First-principles data

With DFT-PBE, we obtain for HfTiNb2Si4 in Pmmm, No. 47 a calculated energy gap of 0.00 eV.
Calculations on ZrTiS4 in P21212, No. 18 with revPBE (remark: doubtful: it includes the strain energy of another functional's geometry) yield an E_form of -1.21 eV/atom.
Calculations on Rb3TiF7 in P4/mbm with PW91+SOC yield a calculated energy gap of 3.13 eV.
Calculations on ThP2 in P4/nmm, No. 129 with BLYP yield a mean density of states in a window of roughly ±0.2 eV centred on EF of 0.417 states/eV per atom.
With DFT-PBEsol, we obtain for Li2TaNbO6 in R3, No. 146 (+1.6% biaxial strain in the (0001) plane) a volume per atom of 10.7 Å3/atom.
With PET-OMAD-S+D3(BJ) (machine-learned potential), we obtain for InGa3O6 in Cm (+1.5% biaxial strain in the (001) plane) a volume per atom of 11.5 Å3/atom.
With PET-OMat-S (machine-learned potential), we obtain for TaTiC2 in P4/mmm (remark: without LO-TO splitting) a highest Γ-point phonon frequency of 622 1/cm.
With r2SCAN+D3(BJ)-ATM, we obtain for Al2SbAs in P-4m2, No. 115 an electron effective mass m* of 0.16 m0.
With DFT-r2SCAN, we obtain for silicon carbide (SiC) in R3m, No. 160 (remark: doubtful: it includes the strain energy of another functional's geometry) an E_form of 0.21 eV/atom. Experimentally, SiC (β, cubic, F-43m) has a formation enthalpy of -65.3 kJ/mol (298 K).
With B3LYP, we obtain for magnesium titanate (MgTiO3) in C2/m, No. 12 a calculated Eg^dir of 5.766 eV. In experiments on MgTiO3 (geikielite, R-3), the band gap is 3.7 eV.
With PBE+U, we obtain for CdCrF5 in C2/c a volume per atom of 14.7 Å3/atom.
With DFT (LDA), we obtain for a 2D sheet of zirconium disulfide (ZrS2) an IP of 6.49 eV.
With DFT-PBEsol, we obtain for Zn2Sn2P3As in C2 (+2% biaxial strain in the (010) plane) an electron effective mass m* of 0.04 m0.
Calculations on Fe3Co7 in Amm2, No. 38 (-2% biaxial strain in the (001) plane) with DFT-PBEsol (remark: doubtful) yield a spin polarisation in the vicinity of the Fermi level of -5.12 % and an energy relative to the unstrained structure of 9.888 meV per atom.
With MACE-MPA-0 (machine-learned potential), we obtain for cubic BaSnO3 in Pm-3m a polycrystalline longitudinal sound velocity of 5.945 km/s, an isotropic aggregate VS of 3.470 km/s and a θD from elastic constants of 468.3 K. Experimentally, BaSnO3 (Pm-3m) has a longitudinal speed of sound of 6373 m/s (ceramic, 95% dense, ultrasonic pulse-echo), a transverse speed of sound of 3.82 km/s (polycrystal, 95% dense, 295 K, ultrasonic pulse-echo) and a Debye temperature of 522 K (cubic, ceramic, from elastic constants, about 95% dense, ultrasonic pulse-echo).
Calculations on β-lead(II) oxide in Pbcm, No. 57 (started as Pca21) with optB88-vdW yield a calculated energy gap of 1.85 eV. In experiments on PbO (Pbcm), the band gap is 2.7 eV (at an unstated temperature).
Calculations on V2CO in P-6m2 with SevenNet-0 (machine-learned potential) yield an arithmetic mean of the Voigt and Reuss shear moduli of 35.73 GPa, a modulus of elasticity (Hill average) of 100.3 GPa, a C11 of 262.3 GPa, a C12 of 130.3 GPa, a C13 of 93.59 GPa and a C33 of 418.8 GPa.
Calculations on B2 CoHf with SCAN yield a magnetization M of 0.51 Bohr magnetons per atom.
Calculations on calcium carbonate (CaCO3) in Ama2, No. 40 with DFT-r2SCAN yield a calculated energy gap of 5.18 eV.
Calculations on A15 trimolybdenum silicide (-3% biaxial strain in the (110) plane) with DFT-PBE (remark: doubtful) yield a mean density of states in a window of roughly ±0.2 eV centred on EF of 0.417 states/eV per atom.
With PBE0@PBE, we obtain for WSSe in R3m, No. 160 a calculated energy gap of 1.91 eV. Experiment gives WSSe (R3m) an optical gap of 1.77 eV (film, 1 layer, 295 K, micro-photoluminescence peak).
Calculations on MgZnSe2 in R3m (at 1.5 GPa) with HSE06@PBE yield a calculated Eg^dir of 2.747 eV.
With MACE-MPA-0 (machine-learned potential), we obtain for L1₀-ordered AuAg an arithmetic mean of the Voigt and Reuss shear moduli of 26.34 GPa, a modulus of elasticity (Hill average) of 72.82 GPa, a νH of 0.382, a polycrystalline longitudinal sound velocity of 3.132 km/s, an isotropic aggregate VS of 1.367 km/s and a θD from elastic constants of 175.5 K.
Calculations on CrFeIr4Ge2 in R-3m with PET-OMat-S (machine-learned potential) yield a frequency of the lowest Γ-point optical mode (negative values denote imaginary frequencies) of 42.18 1/cm.